Calculated properties

Within HSE06@PBE, pyrite-type MgTe2 (+1.5% biaxial strain in the (111) plane) is found to have a calculated minimum direct band gap of 1.759 eV.
Within DFT-LDA, Zn5S4Te (I-4m2) (-4.5% biaxial strain in the (001) plane) is found to have a calculated minimum direct band gap of 0.978 eV.
In the lab, unstrained CdTe (β, F-43m) shows a band gap of 1.44 eV (300 K). zinc-blende CdTe (+1% uniaxial strain along [111], other dimensions held) was studied in B3LYP, where its calculated minimum direct band gap equals 1.840 eV.
trigonal K2GeF6 (+1.5% uniaxial strain along [0001]) was studied in GGA-PBEsol, where its calculated minimum direct band gap equals 6.040 eV.
zirconium hafnium oxide (Zr2HfO6) (No. 164) (at 5 GPa) was studied in r²SCAN, where its calculated minimum direct band gap equals 4.240 eV.
As measured, MgZn2O3 (alloy, P63mc) has a band gap of 3.99 eV (film, optical transmission). Within PBE+D3(BJ), magnesium zinc oxide (MgZn2O3) (No. 36) is found to have a calculated minimum direct band gap of 1.467 eV.
Experimentally, InP0.4As0.6 (alloy, F-43m) has a band gap of 0.79 eV (film, 77 K, photoluminescence). Within HSE, ordered InP0.4As0.6 (No. 160) is found to have a calculated minimum direct band gap of 0.486 eV.
Within HSE06@PBE, Li4H4SeSO10 (P1) (+1% uniaxial strain along [100]) is found to have a calculated minimum direct band gap of 6.402 eV.